DFT results

Q: What does PBEsol give for MgCdZn4S6 in No. 156?
A: The CBM effective mass is 0.18 m_e.

Task: estimate the PET-OMAD-S (machine-learned potential) result for W2GaC in No. 160 (remark: without LO-TO splitting).
Answer: top zone-centre optical mode 700 1/cm

Q: What does HSE12 give for MgIr3 in No. 44?
A: The calculated band gap E_g is 0.00 eV.

Task: estimate the PBEsol result for Ti2CuAs4 in No. 115.
Answer: density of states within about 0.2 eV of the Fermi energy 0.398 states/eV per atom, arithmetic mean of the Voigt and Reuss shear moduli 48.89 GPa, E_VRH 128.6 GPa, C11 185.0 GPa, C12 100.0 GPa and C13 90.54 GPa

Task: estimate the SevenNet-l3i5+D3(BJ) (machine-learned potential) result for MgCdGe2P3As in No. 1.
Answer: V/N 22.7 Å^3/atom

Task: estimate the LDA+SOC result for LaPdZnGe2 in No. 119 (-1% biaxial strain in the (110) plane).
Answer: calculated band gap E_g 0.00 eV

Task: estimate the rev-vdW-DF2 result for LaSn2Sb in P4/mmm (remark: doubtful).
Answer: average Fermi velocity 6.353 10⁵ m/s

Task: estimate the r2SCAN result for Cd4Al2AsPN8 in No. 6.
Answer: V/N 12.5 Å^3/atom

Q: What does sX-LDA give for Lu2O2S in P63/mmc (on the lattice of Sc2O2S)?
A: The calculated smallest direct gap is 3.915 eV.
Experimentally, unstrained Lu2O2S (P-3m1) has a band gap of 4.48 eV (powder, diffuse reflectance).

Q: What does WC give for Cs3K2AuSb2 in No. 166?
A: The calculated band gap E_g is 0.99 eV.

Q: What does TM give for zinc-blende GaN in F-43m?
A: The calculated smallest direct gap is 1.724 eV.
Experiment gives it a band gap of 3.3 eV (cubic).

Task: estimate the PET-OMat-S (machine-learned potential) result for HfCuSn in No. 216 (remark: without LO-TO splitting).
Answer: top zone-centre optical mode 193 1/cm

Q: What does r2SCAN give for YCu3Al2 in Cmmm?
A: The density of states within about 0.2 eV of the Fermi energy is 0.366 states/eV per atom, the orientationally averaged unscreened plasma frequency is 5.564 eV and the direction-averaged ρλ is 11.70 10⁻¹⁶ Ω m².

Task: estimate the r2SCAN result for ScZr2Zn in No. 119.
Answer: density of states within about 0.2 eV of the Fermi energy 1.117 states/eV per atom, average Fermi velocity 2.563 10⁵ m/s, orientationally averaged unscreened plasma frequency 3.237 eV, bare in-plane plasma frequency ω_p,ab 3.102 eV, bare c-axis plasma frequency ω_p,c 3.491 eV and direction-averaged ρλ 13.71 10⁻¹⁶ Ω m²

Task: estimate the HSE12 result for Mg2NbO3 in No. 12 (on the lattice of Mg2VO3) (remark: doubtful: a missing or small moment may come from starting with too little spin, or none).
Answer: calculated band gap E_g 0.00 eV

Task: estimate the r2SCAN+SOC result for WTiN in No. 10.
Answer: density of states within about 0.2 eV of the Fermi energy 0.538 states/eV per atom

Q: What does PBEsol give for BaAs2 in No. 15?
A: The mass density is 5.779 g/cm^3, the ⟨d_NN⟩ is 2.848 Å, the lattice constant a is 7.870 Å, the unit-cell parameter b is 4.554 Å, the c-axis length is 9.209 Å and the β (conventional cell) is 90.05 deg.

Task: estimate the PBEsol result for Ta3AsP2 in Fdd2.
Answer: elastic-constant Debye temperature T_D 416.4 K

Q: What does PBEsol give for Ga2AlPAs2 in No. 119?
A: The CBM effective mass is 0.08 m_e.

Q: What does PBEsol+D3(BJ) give for chalcopyrite zinc germanium arsenide (-2% uniaxial strain along [100])?
A: The calculated band gap E_g is 0.34 eV.
In the lab, unstrained ZnGeAs2 (I-42d) shows a band gap of 1.15 eV.

Task: estimate the GW (G0W0 from PBE) result for HfSi3C4 in P-4m2.
Answer: calculated smallest direct gap 1.474 eV

Task: estimate the WC result for BaSrFe2S6 in No. 225 (remark: doubtful: it includes the strain energy of another functional's geometry).
Answer: formation energy -0.93 eV/atom

Q: What does PBEsol give for Ti2Pd2InGa in No. 187?
A: The 300 K lattice-scattering resistivity in the basal plane is 83.75 uOhm cm, the c-axis resistivity due to electron-phonon scattering at 300 K is 27.56 uOhm cm, the EPC constant λ is 0.801 and the conduction-electron mean free path at 300 K is 2.572 nm.

Task: estimate the r2SCAN result for In3PAsSb in No. 20.
Answer: formation energy -0.32 eV/atom

Q: What does r2SCAN give for SrCa2Ga3 in No. 123?
A: The V/N is 25.9 Å^3/atom.

Task: estimate the PET-OMat-S (machine-learned potential) result for NaCuSe in No. 194.
Answer: formation energy -0.61 eV/atom

Q: What does rMS-RPBEl give for In2Al3As5 in I-4m2?
A: The V/N is 25.6 Å^3/atom.

Task: estimate the LDA result for MgCdAt4 in No. 88 (remark: doubtful).
Answer: hole effective mass (harmonic mean over directions) 0.448 m_e

Task: estimate the r2SCAN+rVV10 result for HgZn3S4 in No. 160.
Answer: V/N 20.8 Å^3/atom

Task: estimate the DD-r2SCANH result for theta-alumina (at 1.5 GPa).
Answer: calculated band gap E_g 8.53 eV
When Al2O3 (θ, C2/m) at ambient pressure is measured, the band gap is 7.4 eV.

Q: What does SevenNet-0 (machine-learned potential) give for Sc2TlO4F in No. 12?
A: The V/N is 11.8 Å^3/atom.

Q: What does r2SCAN give for Y2SnSe4 in C2/m (remark: without LO-TO splitting)?
A: The top zone-centre optical mode is 206 1/cm.